Simulation summary

With DFT (PBE), we obtain for Pt₂BeSi [Fm-3m, cubic] a formation energy from the elements of -0.4 eV/atom.
With DFT (PBE), we obtain for ScTaO4 [Cmmm] (-3.6% biaxial strain in the (001) plane) a cell volume per atom of 12 Å3/atom.
Calculations on beta-gallium(II) sulfide [P6₃/mmc, hexagonal] (+1.5% equibiaxial strain in (0001)) with r2SCAN+D3(BJ) yield a lowest zone-center optical phonon frequency (negative if imaginary) of 22.88 cm-1.
Calculations on tungsten disilicide [P6/mmm, hexagonal] with DFT (PBE) yield a cell volume per atom of 14 Å3/atom. As measured, WSi2 (I4/mmm) has a volume of 13.48 Å³/atom (diffraction).
Calculations on TaWN₂ [P3m1, trigonal] (uniaxial strain ε = -2% along [0001]) with DFT (PBE) yield a computed band gap of 0.0 eV.
With r2SCAN+D3(BJ), we obtain for Li₄TaBiNb₂O₁₂ [R3, rhombohedral] (uniaxial strain ε = +1.5% along [0001]) a CBM effective mass of 2.42 m₀.
With DFT (PBEsol), we obtain for BaBi₂Pb [P4/mmm, tetragonal] a formation energy from the elements of -0.5 eV/atom.
With SevenNet-0 (machine-learned potential), we obtain for SrSi2 [P4132] (+0.75% biaxial strain in the (001) plane) a lowest zone-center optical phonon frequency (negative if imaginary) of 36.40 cm-1.
Calculations on A15 Nb₃Pt [Pm-3n, cubic] (-1.5% equibiaxial strain in (111)) with PET-OMAD-S (machine-learned potential) yield an energy relative to the unstrained structure of 6.114 meV atom⁻¹ and a mean in-plane stress (negative in compression) of -3.915 GPa.
With PET-OMat-S+D3(BJ) (machine-learned potential), we obtain for B-niobium pentoxide [C2/c, monoclinic] (uniaxial strain ε = +0.8% along [010]) a cell volume per atom of 12 Å3/atom. In experiments on unstrained Nb2O5 (C2/c), the volume is 11.91 Å³/atom (diffraction).
Calculations on Ta₂NbN₃ [P-62m, hexagonal] with DFT (PBE) yield a formation energy from the elements of -1.2 eV/atom.
With DFT (PBEsol), we obtain for HgGeSe2 [Pmn21] (+1.2% biaxial strain in the (001) plane) a longest Se bond length in the first coordination shell of 3.114 angstrom and a relative change in the (001) interplanar spacing of -0.487 %.
With PET-OMAD-S (machine-learned potential), we obtain for Ag₃Zn [Pm-3m, cubic] a cell volume per atom of 16 Å3/atom.
Calculations on hcp rhenium [P6₃/mmc, hexagonal] with WC yield a density of states within about 0.2 eV of the Fermi energy of 0.859 states/eV per atom and a Fermi-surface average of v_F of 5.479 10⁵ m/s.
Calculations on CdZnS₂ [P-4m2, tetragonal] with PBEsol+U yield a CBM effective mass of 0.15 m₀.
Calculations on 4H-silicon carbide [P6₃mc, hexagonal] (+0.75% equibiaxial strain in (0001)) with DFT (PBE) (remark: without LO-TO splitting) yield a highest phonon wavenumber at q = 0 (without LO–TO splitting) of 887 cm-1. Measurements on unstrained SiC (3-layer polytype, F-43m) find a highest zone-centre phonon of 795 cm⁻¹ (Raman).
Calculations on Sn₂HfTiO₆ [Amm2, orthorhombic] with hybrid DFT (HSE06) yield a computed minimum vertical band gap of 3.019 eV.
Calculations on BaSrNb₂O₆ [P4/mmm, tetragonal] (in the BaSrRu₂O₆ lattice) with DFT (PBE) yield a mean NN distance of 2.161 angstrom and a mean distance between the niobium site and the 6 closest atoms of 2.005 angstrom.
With PBE+D3(BJ), we obtain for MgP₂TiTe₆ [C2, monoclinic] (remark: not the ground state) an average distance from the Te site to the atoms in its nearest-neighbour shell of 2.521 angstrom.
With DFT (LDA), we obtain for SnGe₃ [P-4m2, tetragonal] (uniaxial strain ε = +2% along [110]) a density of states within about 0.2 eV of the Fermi energy of 0.056 states/eV per atom, an energy relative to the unstrained structure of 2.313 meV atom⁻¹ and an applied uniaxial stress (σ > 0 for tension) of 1.488 GPa.
Calculations on α-quartz beryllium fluoride (applied [11-20]–[0001] shear of +1.5%) with DFT (PBE) yield a computed band gap of 8.2 eV.
Calculations on In₃AlO₆ [R3, rhombohedral] (-1.2% equibiaxial strain in (0001)) with DFT (PBE) yield a cell volume per atom of 12 Å3/atom.
Calculations on Cs₂Ge₂Cl₃Br₃ [P-4m2, tetragonal] (external pressure of 2 GPa) with SCAN yield a computed minimum vertical band gap of 0.651 eV.
With SevenNet-l3i5 (machine-learned potential), we obtain for KNaMnF₄ [I4mm, tetragonal] a max. Γ phonon freq. (computed cell) of 470.3 cm-1.
Calculations on rutile tungsten dioxide [P4₂/mnm, tetragonal] (+1.5% equibiaxial strain in (001)) with DFT (PBEsol) yield a density of states within about 0.2 eV of the Fermi energy of 0.233 states/eV per atom.
With EAM (force field), we obtain for Fe₇Pd [Cmmm, orthorhombic] a cell volume per atom of 12 Å3/atom.
Calculations on TiVS₂Te₂ [P3m1, trigonal] with PBE+D3(BJ) yield a cell volume per atom of 21 Å3/atom.
Calculations on Cs₂RbTaSe₈ [I-42m, tetragonal] with DFT (r2SCAN) yield a cell volume per atom of 34 Å3/atom.
With DFT (PBE), we obtain for rocksalt niobium nitride a Fermi-surface average of v_F of 8.935 10⁵ m/s, a modulus of rigidity (Hill average) of 122.6 GPa, a Young's modulus (Voigt–Reuss–Hill average) of 324.6 GPa, a C11 of 636.5 GPa, a C12 of 141.4 GPa and a C44 of 73.42 GPa. As measured, it has a shear modulus of 165 GPa (Voigt average of elastic constants measured by neutron scattering), a Young's modulus of 400 GPa (sound velocity), a C11 of 608 GPa (295 K, neutron scattering), a C12 of 134 GPa (295 K, neutron scattering) and a C44 of 117 GPa (295 K, neutron scattering).
With WC, we obtain for Pd₃Ni₄Ge₄Si [I4mm, tetragonal] (+2% equibiaxial strain in (001)) a cell volume per atom of 14 Å3/atom.
With DFT (PBEsol), we obtain for Ga₄AlN₅ [I-4m2, tetragonal] (under biaxial strain of +1.5% in the (100) plane, other dimensions fixed) a directionally averaged hole effective mass (harmonic mean) of 0.405 m₀, an energy relative to the unstrained structure of 7.138 meV atom⁻¹ and a mean in-plane stress (negative in compression) of 6.482 GPa.
Calculations on a free-standing 2D crystal of In₂GaSe₂S with HSE06@PBE yield an E_vac − E_CBM of 4.1 eV.